DFT results

In the lab, unstrained ScSe (Fm-3m) shows a volume of 20.09 Å³/atom (diffraction). At the HSE06 level, rock-salt ScSe in Fm-3m (+0.75% biaxial strain in the (110) plane) shows a volume of 20 Å³/atom. At the r2SCAN level, Pb₄CdSe₂Te₃ in R3m shows a volume of 31 Å³/atom. At the HSE12 level, Li2RuIn in F-43m shows a volume of 15 Å³/atom. At the r2SCAN level, Cd₃Hg₃Se₂Te₄ in Cm (uniaxial strain ∥ [010]: -1.2%) shows a volume of 33 Å³/atom. At the HSE06 level, Pb₃Zn₂SeTe₄ in R3m shows a volume of 37 Å³/atom. At the PET-OMAD-S (machine-learned potential) level, Y₃Zn₂CdIn₆ in C2/m (uniaxial strain ∥ [010]: +2%) shows a volume of 23 Å³/atom. At the HISS level, HfMoGe in Pnma (uniaxial strain ∥ [010]: +1%) shows a volume of 17 Å³/atom. As measured, V3Au (Pm-3m) has a volume of 15.57 Å³/atom (diffraction). According to LDA, A15 V₃Au in Pm-3n has a volume of 14 Å³/atom. In experiments on Ca3GeO (Pm-3m), the volume is 21.14 Å³/atom (diffraction). At the vdW-DF3-opt1 level, Ca3GeO in Imma shows a volume of 20 Å³/atom. At the HSE06 level, Sc2InS in R-3m shows a volume of 21 Å³/atom. At the HSE06 level, AlNbO₄ in P2/c shows a volume of 10 Å³/atom. In experiments on unstrained BaZnTe2O7 (Ama2), the volume is 14.12 Å³/atom (296 K, diffraction). At the PBEsol level, BaZnTe₂O₇ in Ama2 (-3% biaxial strain parallel to (001)) shows a volume of 13 Å³/atom. At the r2SCAN level, ScInN₂ in P4/nmm (-0.75% biaxial strain parallel to (001)) shows a volume of 12 Å³/atom. According to r2SCAN, HfPtNiGa in P-6m2 has a volume of 16 Å³/atom. According to PET-MAD-S 1.6 (machine-learned potential), Cs₂LaAgI₆ in P-3m1 has a volume of 45 Å³/atom. At the r2SCAN level, ScRh₂Ag in P4/mmm shows a volume of 16 Å³/atom. At the SCAN+rVV10 level, HfWMo₂Te₈ in C2 shows a volume of 26 Å³/atom. At the revTPSS level, Hf₄AgGa in I422 shows a volume of 20 Å³/atom. At the HSE06 level, CuInAl₃GaO₈ in R3m (-1.5% biaxial strain parallel to (0001)) shows a volume of 10 Å³/atom. At the MACE-MPA-0 (machine-learned potential) level, CuCdAlS₃ in Cm shows a volume of 21 Å³/atom. According to HSE06, AlB₂PAs₂ in Imm2 (uniaxial strain ∥ [010]: +2.4%) has a volume of 16 Å³/atom. At the PBEsol level, Cd2Mn5Te7 in R3m (remark: not the ground state) shows a volume of 32 Å³/atom. According to LDA, Mg4Al3GaAs4O4 in P1 has a volume of 16 Å³/atom. At the HSE06+D3(BJ) level, InGa₅Se₅S in Cm (under an applied pressure of 1 GPa) shows a volume of 23 Å³/atom.